Formula	Space group	System	Method	Remark	Computed band-gap energy [eV]	expt.
ScAgV$_{2}$O$_{7}$	C2, monoclinic	-2.4% [100] uniaxial strain, lateral dimensions fixed	MS1	-	2.1	-
Sn$_{2}$Pb$_{3}$Se$_{2}$Te$_{3}$	Imm2, orthorhombic	-	DFT (PBEsol)	-	0.0	-
K4CuAgSbBi	Cm	+1.5% uniaxial strain along [001]	evGW@r²SCAN	-	2.0	-
In2NP	P3m1	P3m1 order with 25% unlike pairs	AM05	-	0.0	-
Fe$_{2}$AgSe$_{2}$	I4/mmm, tetragonal	-	HSE06 hybrid DFT	-	0.0	-
delafossite AgInO$_{2}$	-	under biaxial strain of -3% in the (11$\bar{2}$0) plane, other dimensions fixed	GAM	-	0.6	unstrained AgInO2 (3-layer polytype, R-3m): band gap = 2.05 eV (powder, diffuse reflectance)
Sr$_{2}$PdH$_{4}$	I4/mmm, tetragonal	-	HSE06 hybrid DFT	-	1.4	-
C$_{12}$H$_{10}$Cl$_{2}$ZnN$_{2}$O$_{4}$	P$\bar{1}$, triclinic	uniaxially strained by +3% along [100]	DD-PBE0	-	5.4	-
TlInCl$_{6}$	C2, monoclinic	-2.4% (001) biaxial strain	rSCAN	-	3.1	-
NbAl$_{8}$	I4/mmm, tetragonal	-	LDA+SOC	-	0.0	-
Au$_{2}$CdSiSe$_{4}$	Pmn2$_{1}$, orthorhombic	-	r2SCAN meta-GGA	-	1.2	-
SiO$_{2}$	Ama2, orthorhombic	at 4 GPa	HSE06 hybrid DFT	-	7.9	SiO2 (P3221): optical gap = 8.5 eV (the onset of absorption, not the exciton's peak, at 80 K, by optical absorption, on a single crystal)
Nb$_{3}$Te$_{2}$	I4/mmm, tetragonal	uniaxially strained by -1.5% along [110]	vdW-DF2	-	0.0	-
Al$_{4}$P$_{3}$As	R3m, rhombohedral	-	r²SCAN+D3(BJ)	-	1.7	-
CoCuInSb	P2/m, monoclinic	-	DFT (PBEsol)	-	0.0	-
C$_{22}$F$_{14}$	C2/m, monoclinic	at 8 GPa	DD-r²SCANH	-	3.7	C22F14 (P21/c): optical gap = 1.78 eV (film, spectroscopic ellipsometry)
TlMgSbBr$_{6}$	P$\bar{3}$1m, trigonal	-	r2SCAN meta-GGA	-	1.6	-
Al$_{6}$Si$_{5}$	R$\bar{3}$c, rhombohedral	uniaxially strained by +2% along [0001]	MN12-SX	-	1.0	-
trigonal C<sub>4</sub>CrSiTi<sub>2</sub>	P3m1, #156	fixed Ti<sub>2</sub>SiMoC<sub>4</sub> cell	HSE06 hybrid DFT	doubtful	0.3	-
SnMoSe4	Cm	at 8 GPa	HSE06 hybrid DFT	-	0.0	-
KSeO$_{4}$	P$\bar{1}$, triclinic	-	HSE06 hybrid DFT	-	5.7	-
Sn$_{3}$Ge$_{7}$Pb$_{6}$	R3m, rhombohedral	-	DFT (PBEsol)	-	0.0	-
MoWCo3	Cc	-	HSE06 hybrid DFT	-	0.0	-
Pt$_{5}$Ni	P4/mmm, tetragonal	FM	HSE06 hybrid DFT	-	0.0	-